First-principles data

Task: estimate the hybrid DFT (HSE06) result for Ti2CuPb in P4/mmm.
Answer: theoretical energy band gap 0.00 eV

Task: estimate the hybrid DFT (HSE06) result for GeC in No. 40.
Answer: theoretical energy band gap 0.00 eV

Task: estimate the HSE06+D3(BJ) result for 2H-WS2 in No. 194 (biaxial ε∥ = +1.5%, (0001) plane).
Answer: theoretical energy band gap 1.31 eV
Experimentally, unstrained WS2 (P63/mmc) has a band gap of 1.35 eV (indirect).

Task: estimate the PBEsol+SOC result for Ba3Ti2S6 in I4/mmm.
Answer: theoretical energy band gap 0.00 eV

Task: estimate the GW (G0W0 from r2SCAN) result for MgZnSn2As4 in No. 82.
Answer: theoretical energy band gap 0.97 eV

Q: What does HSEsol give for SrCa2Cu in P4mm?
A: The theoretical energy band gap is 0.00 eV.

Q: What does DFT (LDA) give for AgCuHfSe3 in No. 63?
A: The theoretical energy band gap is 0.16 eV.

Q: What does mBEEF give for AcCuTeO6 in P312?
A: The theoretical energy band gap is 1.10 eV.

Task: estimate the hybrid DFT (HSE06) result for CaSr2InO in No. 123.
Answer: theoretical energy band gap 0.00 eV

Task: estimate the vdW-DF2 result for Cu3SbSe4 in No. 121.
Answer: theoretical energy band gap 0.00 eV
In the lab, it shows a band gap of 0.31 eV.

Task: estimate the DFT (r2SCAN) result for Ba2Au in No. 225.
Answer: theoretical energy band gap 0.00 eV

Q: What does TPSS give for GaAl4As5 in I-4m2 (on the lattice of GaAl4P5)?
A: The theoretical energy band gap is 1.26 eV.

Task: estimate the hybrid DFT (HSE06) result for Ga4Al3PAs6 in No. 160 (same cell size and shape as In4Al3PAs6).
Answer: theoretical energy band gap 0.87 eV

Q: What does hybrid DFT (HSE06) give for TaPO5 in No. 129?
A: The theoretical energy band gap is 5.49 eV.

Q: What does HSE12s give for AlGaS3 in Cc?
A: The theoretical energy band gap is 3.49 eV.

Task: estimate the DD-RSH-CAM result for LiBGeO4 in No. 82 (same cell size and shape as LiBSiO4).
Answer: theoretical energy band gap 9.54 eV